Calculated properties

Al₂O₃ in R3m, (112̄0) surface plane, thickness t = 9.1 Å by r²SCAN → ionization energy 6.96 eV
SnPb₄MgS₆ in P2/m, (110) surface plane, thickness t = 3.6 Å by GGA-PBE → electron affinity 3.56 eV
TiTaSi4 in F222, (110) surface, 6.3 Å film by GGA-PBE → mean distance to the nearest neighbour 2.458 Å, distance between the film's outermost nuclei 5.642 Å, shortest distance between two atoms 2.388 Å
Ba2CuScO4 in P4/mmm, neutral Cu vacancy, 32-atom cell by GGA-PBEsol → net spin moment of the cell 0.998 μB, largest spin moment on one atom 0.189 μB
Heusler Ni2MnSn in Fm-3m, (110) surface, 4.3 Å film by GGA-PBE → net magnetic moment 1.15 μB/atom
Bi₃Se₄ in R3̄m, two-dimensional (2D) nanosheet, 2-layer by LDA → cleavage energy 0.30 J/m2
NaMo3S3 in P63/m, Ag substituting for Na, 1 in 4 by AM05 → net spin moment of the cell 0.022 μB, largest spin moment on one atom 0.003 μB
Hg₂MgTe₃ in I4̄m2, (100) surface plane, thickness t = 9.2 Å by r²SCAN → theoretical band gap 1.30 eV
fluorite-type CoSi2 in Fm-3m, (110) surface, 9.4 Å film by SevenNet-l3i5 (machine-learned potential) → surface energy 1.59 J/m2
matlockite-type BaFI in P4/nmm, Br substituting for I, 1 in 8 by GGA-PBE → substitution energy -0.55 eV
GeSb2Se4 in R3m, neutral Sb-on-Ge antisite, 28-atom cell, from the pure elements by r2SCAN+rVV10 (remark: doubtful: it includes the strain energy of another functional's geometry) → formation energy 0.25 eV
Li2CaSiO4 in I-42m by HSE06@PBE → theoretical smallest direct gap 7.725 eV
ordered Sn₀.₂₅Ge₀.₁₂₅Si₀.₆₂₅ in Amm2, neutral Si_Ge defect, 32-atom simulation cell, with respect to the elemental phases by LDA (remark: doubtful: it includes the strain energy of another functional's geometry) → formation energy 0.07 eV
Mo₄BCP₂ in P3̄m1, S_P defect, 1 in every 8 substituted by GGA-PBE → density of states within about 0.4 eV of the Fermi level 0.650 states/eV per atom
ordered AlP₀.₂₅As₀.₇₅ in Cm, (010) surface plane, thickness t = 6.0 Å by GGA-PBEsol → electron affinity 4.54 eV
BN in P6̄m2, two-dimensional (2D) nanosheet, number of layers: 1 by PBE0@PBE → theoretical smallest direct gap 6.824 eV; vs experimental value: BN (hexagonal (layered), P63/mmc): smallest direct gap = 6.42 eV (film, 300 K, photocurrent excitation spectroscopy)
α-Sn in Fd-3m, (111) surface, 7.6 Å film, hydrogen-capped by r²SCAN → distance between the film's outermost nuclei other than H 4.608 Å, shortest distance between two atoms other than H 2.818 Å
HfZr2TiSe8 in P2/m, sheet, 2 layers by optB88-vdW (remark: doubtful: the gap is so narrow that the bands may be crossed or inverted) → theoretical smallest direct gap 0.147 eV
In₆N₅P in P3m1, Zn_In defect (site 2 of 6), 1 in every 24 substituted by GGA-PBEsol → density of states within about 0.4 eV of the Fermi level 0.065 states/eV per atom
Zn₆CdO₇ in C2/m by GGA-PBE → bulk modulus 147 GPa
NbNiO₄ in P2/c, (001) surface plane, thickness t = 7.5 Å by r²SCAN → mean distance to the nearest neighbour 1.862 Å, distance between the film's outermost nuclei 6.880 Å, shortest distance between two atoms 1.829 Å
ScNb2VB4 in Amm2, (010) surface, 6.6 Å film by RPBE → work function 3.30 eV
PbAl₂GeI₂ in P3m1, two-dimensional (2D) nanosheet, 2-layer by PBE+D3 (remark: doubtful) → work function 3.84 eV
Mo₄Ti₃ in C2/m, (110) surface plane, thickness t = 12.7 Å by EAM (force field) → surface energy 2.06 J/m2